DFT results

| Compound | Space group | System | measured | Method | Remark | Result |
|---|---|---|---|---|---|---|
| Cs4RhPtF12 | P-3m1, No. 164 | - | - | PW91 | doubtful: it includes the strain energy of another functional's geometry | E_f -2.40 eV atom⁻¹ |
| Au3Se2 | P-42_1m, No. 113 | - | - | r2SCAN | - | theoretical bandgap 0.00 eV |
| C | Fd-3m, No. 227 | -1.5% biaxial strain in (001), no Poisson relaxation | C (diamond, Fd-3m): hole mass = 1.1 m_e (single crystal, effective mass from Hall data, natural p-type, Hall measurements) | PBEsol+D3 | - | harmonic average of the effective mass of holes over crystal directions 0.338 m_0 |
| CdHgSTe | R3m | -3% biaxial strain in the (0001) plane | - | PBE | - | lattice strain Δd/d0 of the (0001) planes 2.345 % |
| AlTaO4 | Cmc2_1, No. 36 | - | - | PBEsol | - | E_f -2.79 eV atom⁻¹ |
| Mn2NiAuSb2 | R3m, No. 160 | ε_biax = -1% in the (0001) plane | - | PBE | - | mean atomic volume 19.5 Å³ per atom |
| LaTaO4 | P2/c, No. 13 | fixed YTaO4 cell | - | PBE | - | theoretical direct gap Eg,dir 4.270 eV |
| Ca3CdCu2O6 | P2/m | - | - | SevenNet-0 (machine-learned potential) | - | mean atomic volume 12.9 Å³ per atom |
| HfCd2 | P63/mmc | - | - | SevenNet-l3i5 (machine-learned potential) | - | E_f 0.07 eV atom⁻¹ |
| Ag3SnP7 | P21/m | +2% biaxial strain in the (001) plane | - | HSE06@PBE | - | theoretical direct gap Eg,dir 1.349 eV |
| Cu3Al | P4/mmm, No. 123 | uniaxial strain ε = -1.5% along [001] | - | PBE | - | electronic density of states near the Fermi level (within about 0.2 eV) 0.309 states/eV per atom; mean magnitude of the group velocity on the Fermi surface 10.20 10⁵ m/s |
| rosiaite-type NiSb2O6 | P-31m | - | - | SevenNet-0 (machine-learned potential) | - | isotropic shear modulus μ (Hill approximation) 56.98 GPa; modulus of elasticity (Hill average) 148.2 GPa; c11 267.8 GPa; c12 134.2 GPa; c13 67.79 GPa; c33 136.0 GPa |
| Ru2PtNi | P3m1, No. 156 | ε_biax = -1.5% in the (0001) plane | - | PET-OMAD-S (machine-learned potential) | - | mean atomic volume 12.9 Å³ per atom |
| ordered Mg0.5Zn0.5O | R3m, No. 160 | uniaxial strain ε = +1.2% along [11-20] | - | PBE | - | lowest zone-centre optic mode frequency (negative when imaginary) 117.5 cm⁻¹; average electronic part of the relative permittivity 3.840 |
| Li3CuC2O6 | C2/m | at 12 GPa | - | r2SCAN0 | - | theoretical bandgap 4.16 eV |
| Pb3ZrTi2O9 | Cmmm, No. 65 | P = 4.5 GPa | - | PBEsol | - | theoretical direct gap Eg,dir 2.045 eV |
| ZnGeN2 | R3m, No. 160 | - | - | PBE | - | c44 68.23 GPa |
| Nb6PbGe | P-6m2, No. 187 | - | - | PBEsol | - | E_f 0.00 eV atom⁻¹ |
| La2FeSiO6 | P-1, No. 2 | - | - | HSEsol | not the ground state | largest local magnetic moment (spin contribution) 3.402 μ_B |
| GeSb2STe3 | - | two-dimensional (2D) nanosheet, uniaxial ε = -0.8% along the shortest lattice translation | - | r2SCAN | doubtful | IP 4.46 eV |
| BaCdPF | P4/nmm, No. 129 | +4.5% biaxial strain in (001), no Poisson relaxation | - | MACE-MPA-0 (machine-learned potential) | - | E_strained − E_unstrained 27.54 meV/atom; average in-plane stress (tensile positive) 3.831 GPa |
| CdSnS2 | P4mm, No. 99 | - | - | rev-vdW-DF2 | - | a-axis lattice constant 5.032 Å; c-axis lattice parameter 3.862 Å; calculated density 5.014 g/cm^3; nearest-neighbor distance averaged over all atoms 2.644 Å |
| ordered Ta0.4Nb0.6N | Cm, No. 8 | ε_biax = -2% in the (001) plane | - | PBE | - | mean atomic volume 10.6 Å³ per atom |
| rhombohedral KNbO3 | - | ε_biax = -0.8% in the (0001) plane | unstrained KNbO3 (P4mm): volume = 12.98 Å³/atom (diffraction) | PBE | - | mean atomic volume 13.2 Å³ per atom |
| Sc4InGaN6 | Cm, No. 8 | - | - | PET-OMAD-S (machine-learned potential) | - | E_f -1.36 eV atom⁻¹ |
| PtTl4 | Im-3m, No. 229 | P = 3 GPa | - | r2SCAN | - | electronic density of states near the Fermi level (within about 0.2 eV) 0.568 states/eV per atom |
| AgCuAl2 | R3m, No. 160 | - | - | PET-OMat-S (machine-learned potential) | without LO-TO splitting | maximum zone-center phonon frequency (no LO-TO splitting) 324 cm⁻¹ |
| Pb3STe2 | I4/mmm, No. 139 | +2.4% [001] uniaxial strain, lateral dimensions fixed | - | PBEsol | - | E_strained − E_unstrained 6.235 meV/atom; uniaxial normal stress (compression negative) 2.554 GPa |
| cubic CsCdCl3 | Pm-3m | - | - | PBE | - | average electron effective mass 0.25 m_0 |
| ZnAl | R-3m, No. 166 | ε_biax = +2% in the (0001) plane | - | PET-OMAD-S (machine-learned potential) | - | mean atomic volume 15.5 Å³ per atom |
| Hf2TaMoSi4 | Pmm2, No. 25 | - | - | PBEsol | - | E_f -0.38 eV atom⁻¹ |
| Li3SrGaTe4 | P-43m, No. 215 | - | - | PW91 | without LO-TO splitting | maximum zone-center phonon frequency (no LO-TO splitting) 358 cm⁻¹ |